First-principles data

TiSiN2O [Cc], (001) biaxial strain, ε = -1.2% by LAK → computed band gap E_g 3.10 eV
zinc-blende gallium arsenide, (001) biaxial strain, ε = -1.6% by GW (G0W0 from PBE) → computed band gap E_g 0.70 eV; vs measured: unstrained GaAs (sphalerite, F-43m): band gap = 1.43 eV (at Γ)
GaP [R-3m], -0.5% biaxial strain in the (11-20) plane by r2SCAN → computed band gap E_g 1.02 eV; vs measured: unstrained GaP (cubic, F-43m): band gap = 2.26 eV (300 K)
chalcopyrite silver aluminum telluride by HSE06 → computed band gap E_g 2.11 eV; vs measured: band gap = 2.27 eV (chalcopyrite, 300 K)
lead cadmium iodide PbCdI4 [P3m1], (0001) biaxial strain, ε = +3.6% by revPBE+D3(BJ) → computed band gap E_g 1.98 eV
ZrVCSi [R3m], constrained to the ZrTaCSi lattice by PBEsol → computed band gap E_g 0.00 eV
MgZnSe2 [P63mc], +3.6% biaxial strain in the (0001) plane, other dimensions held by HSE06@PBE → computed band gap E_g 2.08 eV
PbSi5Ge6 [Cm] by HSE06 → computed band gap E_g 0.53 eV
Hf3S4Se2 [P3m1] by SCAN → computed band gap E_g 0.82 eV
vanadium molybdenum nitride VMoN2 [P3m1], (0001) biaxial strain, ε = -1.5% by revPBE → computed band gap E_g 0.00 eV
r-boron nitride by PBE0@PBE → computed band gap E_g 6.15 eV; vs measured: optical gap = 5.95 eV (3-layer polytype, 8 K, micro-photoluminescence)
ordered Hf0.75Ti0.25O2 [P-4m2] by GW (G0W0 from PBE) → computed band gap E_g 3.93 eV
ScIn3N4 [Pm-3m] by HSE06 → computed band gap E_g 1.26 eV
titanium nickel silicide TiNiSi4 [P2/c] by SCAN → computed band gap E_g 0.00 eV
Cs3BiSbBr9 [P3m1] by r2SCAN+D3(BJ) → computed band gap E_g 2.45 eV
orthorhombic barium titanate by GW (G0W0 from PBEsol) → computed band gap E_g 3.80 eV; vs measured: BaTiO3 (P4mm): band gap = 3.3 eV (n-type)